* Cr3Si-type Nb3Si: PW91 density of states within about 0.2 eV of the Fermi energy 1.340 states/eV per atom
* SnSi7 [P-43m], +1.5% uniaxial strain along [110], other dimensions held: GFN1-xTB (tight binding) lowest optical-branch frequency at the BZ center (negative for an imaginary mode) 73.39 cm⁻¹
* cassiterite (SnO2), +1% biaxial strain in the (001) plane: DFT-PBEsol average volume per atom 12.3 A^3/atom; vs measured: unstrained SnO2 (P42/mnm): volume = 11.92 Å³/atom (diffraction)
* cubic Ag2O [Pn-3m, No. 224], +0.8% biaxial strain in the (001) plane: DFT (LDA) E(ε) − E(0) -0.050 meV per atom, average in-plane normal stress (+ tensile, − compressive) -0.015 GPa